## AgCu2Bi4 (R-3m), at 3 GPa
HSE06 hybrid DFT results
volume: 23.7 A^3/atom

## Ca3GeO (Imma)
HSE06 hybrid DFT results
d_max from Ca to its first coordination shell: 2.369 Å

## BaHSI (P63mc)
SevenNet-0 (machine-learned potential) results
K0: 14 GPa

## TlInO2 (Ima2)
HSE06 hybrid DFT results
volume: 18.9 A^3/atom

## Rb3SeO4F (I4/mcm)
HSE06 hybrid DFT results
theoretical minimum vertical band gap: 6.161 eV

## 10H-silicon carbide (P3m1)
r2SCAN meta-GGA results
volume: 10.3 A^3/atom
lab value: volume = 10.34 Å³/atom (diffraction)

## MgAl2GeO6 (P-3m1), -0.8% biaxial strain in the (0001) plane
HSE06+D3 results
unit cell dimension a: 2.925 Å
cell length c: 14.08 Å
theoretical density: 3.929 g/cc
mean distance to the closest neighbouring atom: 1.813 Å
shortest center-to-vertex distance in the Al coordination polyhedron: 1.684 Å
d_max from Al to its first coordination shell: 1.794 Å

## ordered Cs0.5Rb0.5O (C2/c), on the lattice of CsKO2
DFT (PBEsol) results
effective mass of electrons: 0.93 m0

## FePd3Ag (Cmcm)
HISS results
average DOS within approximately ±0.2 eV of the Fermi level: 0.235 states/eV per atom
spin polarization near the Fermi level: -24.98 %
maximum local spin moment: 3.674 μ_B

## SnMo3S2Se6 (P3m1)
GFN1-xTB (tight binding) results
remark: doubtful: it relaxed to a cell whose proportions differ from the given one's by over 8%
volume: 19.3 A^3/atom

## FeNi4Zn2Sn (P4/mmm), on the lattice of FeIr4Zn2Sn
HSE06 hybrid DFT results
theoretical band gap: 0.00 eV

## SrNbNO2 (P4/mmm)
DFT-LDA results
volume: 12.9 A^3/atom